{"formula": "La2Sc2O5", "sg": "Imma", "xc": "DFT (r2SCAN)", "volume per atom [A^3/atom]": 14.6}
{"formula": "orthorhombic Mo2GdRbO8", "sg": "Pbcn", "case": "(031) surface", "xc": "DFT (r2SCAN)", "surface formation energy [J m⁻²]": 0.43}
{"formula": "cubic Cu7La8AsO24", "sg": "Pm-3m", "xc": "r2SCAN+U", "volume per atom [A^3/atom]": 11.5}
{"formula": "tetragonal Ti16Na7O32", "sg": "I-42m", "xc": "DFT (r2SCAN)", "remark": "the magnetic order is undecided", "site magnetic moment (max.) [μ_B]": 0.24, "net magnetization [T]": 0.05, "modulus of the electron spin polarization P(EF) [%]": 50, "lowest energy among non-FM spin configurations, referenced to FM [meV per magnetic atom]": 1}
{"formula": "Tl2MgSe2", "sg": "R-3m", "xc": "r2SCAN+rVV10", "bulk modulus B [GPa]": 27}
{"formula": "Co3In2O8", "sg": "C2/m", "case": "compare: mixture", "xc": "PBEsol against the same mixture relaxed again", "PBEsol energy relative to the mixture of competing phases [meV atom⁻¹]": 18}
{"formula": "orthorhombic SnCoMn2", "sg": "Imm2", "case": "(010) surface", "xc": "DFT (r2SCAN)", "WF [eV]": 4.40}
{"formula": "rhombohedral In2SeS", "sg": "R3m", "xc": "DFT (r2SCAN)", "me* [m₀]": 0.15}
{"formula": "orthorhombic ZnNiY", "sg": "Pnma", "case": "(210) surface, no spin", "xc": "DFT (r2SCAN)", "surface formation energy [J m⁻²]": 1.24}
{"formula": "CsBa2Co2F11", "sg": "I4/mmm", "xc": "r2SCAN+U", "site magnetic moment (max.) [μ_B]": 3.13, "net magnetization [T]": 0.00, "lowest energy among non-FM spin configurations, referenced to FM [meV per magnetic atom]": -29}
{"formula": "orthorhombic CdAg2GeS4", "sg": "Pna21", "xc": "hybrid DFT (HSE06)", "computed direct band gap [eV]": 2.04, "computed band gap including spin-orbit coupling [eV]": 2.02, "experimental value": "band gap 2.32 eV (UV/vis/NIR diffuse reflectance)"}
{"formula": "cubic HfCa6O8", "sg": "Fm-3m", "xc": "r2SCAN0", "heat of formation [eV/atom]": -3.36}
{"formula": "Ba2AlGe2", "sg": "C2/m", "case": "(10-1) surface", "xc": "DFT (PBEsol)", "remark": "perhaps lowered by a distortion", "surface formation energy [J m⁻²]": 0.49}
{"formula": "zinc-blende InP", "sg": "F-43m", "xc": "QSGW", "Eg^dir (QSGW) [eV]": 1.81, "experimental value": "band gap 1.35 eV (cubic (-43m))"}
{"formula": "spinel Cr2CdO4", "sg": "Fd-3m", "xc": "DFT (r2SCAN)", "remark": "the magnetic order is undecided", "site magnetic moment (max.) [μ_B]": 2.43, "net magnetization [T]": 0.00, "lowest energy among non-FM spin configurations, referenced to FM [meV per magnetic atom]": -4}
{"formula": "monoclinic WBi7Sb24S48", "sg": "Cm", "xc": "r2SCAN+rVV10", "volume per atom [A^3/atom]": 24.8}
{"formula": "TaAu5", "sg": "P4/mmm", "case": "face: (0 0 1)", "xc": "a learned potential, on slabs that it relaxed and DFT didn't", "Wulff-averaged surface energy from slabs optimized by a machine learning interatomic potential without DFT relaxation [J m⁻²]": 1.75, "surface area share of the dominant form in the equilibrium morphology (slabs relaxed by ML potential, not DFT) [%]": 39, "Wulff shape flatness (MLIP-relaxed slabs, no DFT relaxation)": 1.16, "elongation of the equilibrium crystal shape from slabs relaxed with a machine-learned potential rather than DFT": 1, "sphericity Ψ of the Wulff construction from slabs optimized with a machine-learned interatomic potential and not with DFT": 0.95, "area fraction of {001} facets in the Wulff shape (MLIP-relaxed slabs, no DFT relaxation) [%]": 17}
{"formula": "orthorhombic BeZn2O3", "sg": "Cmc21", "case": "(310) surface", "xc": "DFT (r2SCAN)", "surface formation energy [J m⁻²]": 1.22}
{"formula": "Sc3P2Te", "sg": "P63/mmc", "xc": "DFT (r2SCAN)", "ρ_calc [g/cm3]": 4.33, "signed distance to the hull of all other phases (positive above) [meV atom⁻¹]": -9, "E_coh per atom [eV/atom]": 5.18, "electronic DOS g(EF) [per eV per atom]": 0.27}
{"formula": "YFe2Ga", "sg": "Pmma", "xc": "DFT (r2SCAN)", "magnetic moment [μB per atom]": 1.07}
{"formula": "rhombohedral TiScN2", "sg": "R-3m", "case": "neutral V_{N} center", "xc": "DFT (r2SCAN)", "ΔM_tot per vacancy [μ_B]": 0.00}
{"formula": "cubic In3Ca", "sg": "Pm-3m", "xc": "r2SCAN+rVV10", "heat of formation [eV/atom]": -0.42}
{"formula": "monoclinic Nb2ZrTe6", "sg": "C2/m", "case": "(20-1) surface", "xc": "rev-vdW-DF2", "WF [eV]": 5.07}
{"formula": "orthorhombic Ti2HfC3", "sg": "Immm", "xc": "DFT (r2SCAN)", "modulus of elasticity in shear [GPa]": 187, "elastic modulus [GPa]": 451}